Calculated properties

compound  symmetry  case  functional  remark  result  experiment
In4NAs3  Pmm2  +2% biaxial strain in the (010) plane, other dimensions held  DFT (LDA)  -  E_strain 8.700 meV atom⁻¹; mean in-plane stress (negative in compression) 2.946 GPa  -
Cu6CTe  P-6m2  -  PBE+rVV10L  -  density of electronic states g(E) within roughly 0.2 eV on either side of the Fermi level 0.193 states/eV per atom  -
Ni2PF  R-3m  -  DFT-PBE  -  density of electronic states g(E) within roughly 0.2 eV on either side of the Fermi level 0.369 states/eV per atom; Fermi velocity averaged over the Fermi surface 2.446 10⁵ m/s  -
Pb2TiSnO6  P4/mmm  -  WC  -  directionally averaged hole effective mass (harmonic mean) 0.515 m_0  -
ordered Sn0.25Si0.75  C2  -  DFT-PBE  -  density of electronic states g(E) within roughly 0.2 eV on either side of the Fermi level 0.192 states/eV per atom  -
Pt3PdSi4  Pm  -1.5% uniaxial strain along [100]  RPBE+SOC  -  density of electronic states g(E) within roughly 0.2 eV on either side of the Fermi level 0.235 states/eV per atom  -
W  Im-3m  -  DFT-PBEsol  -  second-order elastic constant C44 151.4 GPa; Voigt-Reuss-Hill Poisson ratio ν_VRH 0.292; isotropic aggregate VP 5.250 km s⁻¹; transverse sound velocity vt of the polycrystalline aggregate 2.846 km s⁻¹; Debye temperature derived from elastic moduli 377.4 K  C44 = 151.4 GPa (single crystal), Poisson's ratio = 0.27 (polycrystal, 298 K), longitudinal speed of sound = 5180 m/s (298 K, annealed), transverse speed of sound = 2.89 km/s (ultrasonic), Debye temperature = 310 K (bcc, 298 K)
LaAu2Si2  I4/mmm  -  PET-OMAD-S (machine-learned potential)  -  average volume per atom 19.0 A^3/atom  volume = 19.15 Å³/atom (diffraction)
MgGe2WO5  P3m1  -  DFT-r2SCAN  doubtful: it includes the strain energy of another functional's geometry  heat of formation -1.36 eV atom⁻¹  -
Sb2RuFeO6  R3  -  LDA+U  -  net spin moment 0.40 μ_B/atom  -
VMn2Sn  Fm-3m  -  WC  doubtful: it includes the strain energy of another functional's geometry  heat of formation -0.05 eV atom⁻¹  -
ZrS2  -  isolated sheet, -0.75% biaxial strain in its plane  DFT (LDA)  without LO-TO splitting  highest optical phonon frequency at Γ 351 cm^-1  -
Sr2Cu3O4I2  I4/mmm  -  PW91  -  average volume per atom 20.7 A^3/atom  -
wurtzite InSb  P63mc  -  DFT (LDA)  -  average volume per atom 33.2 A^3/atom  InSb (F-43m): volume = 33.98 Å³/atom (diffraction)
BaSrHf2O6  Pmm2  +2% biaxial strain in the (100) plane  DFT-r2SCAN  -  average volume per atom 14.7 A^3/atom  -
ordered Cd0.5Zn0.5Te  Cm  -  DFT-r2SCAN  -  average Te-site bond length (4 nearest neighbors) 2.747 Å  -